LaFe4Sb12 (Im-3): theory against experiment

### Young's modulus
| source | value | notes |
|---|---|---|
| vdW-DF3-opt2 | 145 GPa | calculated |
| rVV10 | 131 GPa | calculated |
| AM05 | 153 GPa | calculated |
| revPBE+D3 | 160 GPa | calculated |
| rev-vdW-DF2 | 144 GPa | calculated |
| RPBE | 133 GPa | calculated |
| BLYP | 117 GPa | calculated |
| optB88-vdW | 138 GPa | calculated |
| DFT-PBE | 141 GPa | calculated |
| optB86b-vdW | 146 GPa | calculated |
| DFT-PBEsol | 155 GPa | calculated |
| DFT (LDA) | 160 GPa | calculated |
| DFT-r2SCAN | 146 GPa | calculated |
| r2SCAN+D4 | 155 GPa | calculated |
| expt. | 141 GPa | skutterudite, 298 K, 99% dense |

### Bulk modulus
| source | value | notes |
|---|---|---|
| rVV10 | 80.5 GPa | calculated |
| r2SCAN+rVV10 | 79 GPa | calculated |
| revPBE+D3 | 102 GPa | calculated |
| BEEF-vdW | 77.9 GPa | calculated |
| DFT (LDA) | 107 GPa | calculated |
| DFT-PBEsol | 99.9 GPa | calculated |
| PBE0 | 65.1 GPa | calculated |
| PET-OMat, Reuss's bound at 300 K, on a structure that the potential relaxed and DFT didn't | 79 GPa | calculated |
| PBE+D3 | 97.6 GPa | calculated |
| RPBE | 80.2 GPa | calculated |
| r2SCANh | 64.5 GPa | calculated |
| DFT-PBE | 87.2 GPa | calculated |
| DFT-r2SCAN | 73 GPa | calculated |
| rev-vdW-DF2 | 90.2 GPa | calculated |
| expt. | 88.9 GPa | polycrystal, experimental value quoted from Recknagel et al. |
| expt. | 89 GPa | skutterudite, 298 K, 99% dense |

### Lattice constant a
| source | value | notes |
|---|---|---|
| r2SCAN+D3 | 9.108 Å | calculated |
| optB88-vdW | 9.207 Å | calculated |
| DFT-PBE | 9.189 Å | calculated |
| BLYP | 9.41 Å | calculated |
| PBE+D3 | 9.068 Å | calculated |
| rev-vdW-DF2 | 9.148 Å | calculated |
| revPBE+D3 | 9.012 Å | calculated |
| PBE0 | 9.237 Å | calculated |
| DFT-HSE06 | 9.257 Å | calculated |
| MS2 | 9.1 Å | calculated |
| DFT (LDA) | 8.981 Å | calculated |
| DFT-r2SCAN | 9.173 Å | calculated |
| vdW-DF-cx | 9.082 Å | calculated |
| DFT-PBEsol | 9.053 Å | calculated |
| expt. | 9.148 Å | polycrystal, powder X-ray diffraction |

### Debye temperature
| source | value | notes |
|---|---|---|
| revPBE | 308 K | calculated |
| r2SCAN+D4 | 334 K | calculated |
| r2SCAN+rVV10 | 334 K | calculated |
| DFT-PBE | 313 K | calculated |
| optB86b-vdW | 317 K | calculated |
| DFT-r2SCAN | 325 K | calculated |
| DFT (LDA) | 327 K | calculated |
| revPBE+D3 | 329 K | calculated |
| optB88-vdW | 311 K | calculated |
| rVV10 | 304 K | calculated |
| vdW-DF3-opt2 | 316 K | calculated |
| BEEF-vdW | 307 K | calculated |
| r2SCAN+D3 | 337 K | calculated |
| DFT-PBEsol | 324 K | calculated |
| expt. | 315 K | skutterudite, 298 K, from elastic constants, 99% dense |
| expt. | 331 K | filled skutterudite, 298 K, diffraction, framework atoms (Fe, Sb) only, Debye model applied to room-temperature Uiso, atomic displacement parameters |
| expt. | 305 K | - |

### Poisson's ratio
| source | value | notes |
|---|---|---|
| revPBE+D3 | 0.238 | calculated |
| r2SCAN+rVV10 | 0.171 | calculated |
| optB86b-vdW | 0.236 | calculated |
| DFT-PBEsol | 0.242 | calculated |
| PBE+D3 | 0.237 | calculated |
| DFT-r2SCAN | 0.16 | calculated |
| r2SCAN+D4 | 0.169 | calculated |
| r2SCAN+D3 | 0.187 | calculated |
| BLYP | 0.215 | calculated |
| DFT-PBE | 0.231 | calculated |
| vdW-DF3-opt2 | 0.235 | calculated |
| RPBE | 0.223 | calculated |
| DFT (LDA) | 0.25 | calculated |
| rVV10 | 0.228 | calculated |
| expt. | 0.23 | skutterudite, 298 K, 99% dense |

### Band gap
| source | value | notes |
|---|---|---|
| DFT-PBE | 0.00 eV | calculated |
| TPSS | 0.00 eV | calculated |
| DFT-r2SCAN | 0.00 eV | calculated |
| PW91 | 0.00 eV | calculated |
| DFT-PBEsol | 0.00 eV | calculated |
| optB86b-vdW | 0.00 eV | calculated |
| expt. | 0 eV | a metal, no gap |